Calculations on monoclinic ordered Hf0.5Zr0.5O2 (space group Pc) with LDA yield a volume of 10.9 Å³/atom. Experiment gives SiO2 (P41212) a volume of 14.27 Å³/atom (diffraction). With Vashishta (force field), we obtain for α-cristobalite SiO2 (space group P41212) a volume of 13.5 Å³/atom. With rigid-ion Morse (force field), we obtain for rutile GeO2 (space group P42/mnm) (+1.6% equibiaxial strain in (001)) a strain energy per atom of 7.034 meV atom⁻¹ and an average in-plane normal stress (+ tensile, − compressive) of 7.205 GPa. Calculations on Ga2AlBN4 (space group Pm) (-2% biaxial strain in the (001) plane) with GW (G0W0@PBE) yield a calculated band gap Eg of 3.54 eV. With GFN1-xTB (tight binding), we obtain for monoclinic B6N5P (space group Cm) (-2% equibiaxial strain in (010)) a volume of 6.7 Å³/atom. Calculations on tetragonal BaO2PTa (space group P4/mmm) with GGA-PBEsol yield a lowest zone-center optical phonon frequency (negative if imaginary) of -162.0 cm^-1. Calculations on trigonal Ge2Sr with r²SCAN yield a ΔHf of -0.57 eV atom⁻¹. Calculations on monoclinic AsNb3P2 (space group Cm) (ordered, space group Cm, 42% unlike pairs) with GGA-PBE yield a volume of 16.7 Å³/atom. Calculations on rhombohedral ordered CdSe0.5Te0.5 (space group R-3m) (+2.4% equibiaxial strain in (0001)) with GGA-PBEsol yield a strain component in the direction normal to (0001) of -2.639 %. Calculations on rhombohedral ordered Si0.5Ge0.5 (space group R-3m) (-1% equibiaxial strain in (0001)) with Tersoff (force field) yield a volume of 20.9 Å³/atom. With LAK, we obtain for In2NAs (space group P3m1) (remark: doubtful) a mean magnitude of the group velocity on the Fermi surface of 3.852 10⁵ m/s. With GGA-PBEsol, we obtain for hexagonal ordered K0.5Li0.5Te (space group P63/mmc) (external pressure of 3 GPa) a volume of 29.9 Å³/atom. Calculations on a two-dimensional (2D) nanosheet of Pb3S2Se2Sn with HSE06 yield a calculated minimum direct energy gap of 2.100 eV. Calculations on a two-dimensional (2D) nanosheet of MoO6Te with GGA-PBE (remark: doubtful) yield a work function of 9.40 eV. With LDA, we obtain for rhombohedral Li2MoO6Ti (space group R-3) an effective mass of electrons of 0.52 m0. Calculations on PtPdSi2 (space group P21/m) (-2% biaxial strain in the (001) plane) with GGA-PBEsol yield a unit cell dimension a of 5.434 Å, a unit-cell edge length b of 3.479 Å, a c of 6.107 Å, a D_calc of 10.29 g/cc, an average nearest-neighbour interatomic distance of 2.413 Å and a distance from silicon to the closest atom in its first coordination shell of 2.405 Å. With SevenNet-l3i5 (machine-learned potential), we obtain for hexagonal MoN3Nb2 (space group P-6m2) a volume of 10.9 Å³/atom. Measurements on ZnSe (F-43m) find a volume of 22.76 Å³/atom (diffraction). Calculations on ZnSe (space group R3m) with CHGNet 0.3.0 (machine-learned potential) yield a volume of 23.7 Å³/atom. Calculations on Cu3CSe (space group Amm2) with PET-MAD-S 1.6 (machine-learned potential) yield a ΔHf of 0.51 eV atom⁻¹. Calculations on MnCoNi2 (space group Pmmm) (-0.8% biaxial strain in the (001) plane) with GGA-PBEsol (remark: not the ground state) yield a unit cell dimension a of 2.450 Å, a unit-cell edge length b of 3.510 Å, a c of 4.962 Å, a D_calc of 8.999 g/cc, an average nearest-neighbour interatomic distance of 2.439 Å and a distance from nickel to the closest atom in its first coordination shell of 2.428 Å. With GGA-PBE, we obtain for monoclinic Au2Ni5 (space group C2/m) (-1% equibiaxial strain in (001)) a unit cell dimension a of 8.294 Å, a unit-cell edge length b of 3.624 Å, a c of 6.040 Å, a D_calc of 12.71 g/cc, an average nearest-neighbour interatomic distance of 2.571 Å and a distance from nickel to the closest atom in its first coordination shell of 2.540 Å. Calculations on cubic BaNaO6TaZr (space group F-43m) with LDA (VWN) yield an effective mass of electrons of 0.45 m0. With LDA, we obtain for trigonal Al2Co (space group P-3m1) (remark: without LO-TO splitting) a maximum zone-center phonon frequency (no LO-TO splitting) of 355 cm^-1. With r²SCAN, we obtain for orthorhombic ordered PbS0.2Se0.8 (space group Immm) (+1.2% axial strain in the [001] direction) an effective mass of electrons of 0.16 m0. With PBE0@PBE, we obtain for orthorhombic HfO4Sn (space group Cmmm) (+1% axial strain in the [001] direction) a calculated band gap Eg of 4.59 eV. With SevenNet-0 (machine-learned potential), we obtain for tetragonal FeNbO6Sn2 (space group P4/mmm) (remark: not the ground state) a lowest zone-center optical phonon frequency (negative if imaginary) of -200.7 cm^-1. With GGA-PBEsol, we obtain for rhombohedral InN2Y (space group R-3m) a volume of 13.5 Å³/atom. With GGA-PBEsol, we obtain for monoclinic ordered SrGa1.5Al2.5 (space group P2) (external pressure of 4 GPa) a unit cell dimension a of 6.074 Å, a unit-cell edge length b of 6.093 Å, a c of 6.198 Å, a D_calc of 4.289 g/cc, an average nearest-neighbour interatomic distance of 2.687 Å and a distance from strontium to the closest atom in its first coordination shell of 3.237 Å. With GGA-PBE, we obtain for monoclinic CoIr2NiSi4 (space group Pm) a distance from silicon to the closest atom in its first coordination shell of 2.315 Å and a longest Si bond length in the first coordination shell of 2.755 Å. Calculations on monoclinic Fe2O7Sc3 (space group Cm) with PBE+U yield a net spin moment of 0.00 μ_B/atom. Calculations on cubic AuPt3 (space group Pm-3m) (at the lattice parameters of Fe3Au) with EAM (force field) yield a G_VRH of 78.98 GPa, a polycrystalline Young's modulus (Hill) of 226.3 GPa, a single-crystal elastic constant C11 of 611.9 GPa, a single-crystal elastic constant C12 of 532.1 GPa, a single-crystal elastic constant C44 of 124.4 GPa and a Poisson's ratio (Hill) of 0.432. In experiments on unstrained AgBr (Fm-3m), the highest zone-centre phonon is 79 cm⁻¹ (290 K, far-infrared reflection). Calculations on rock-salt AgBr (space group Fm-3m) (-1% equibiaxial strain in (111)) with r²SCAN (remark: without LO-TO splitting) yield a maximum zone-center phonon frequency (no LO-TO splitting) of 88 cm^-1.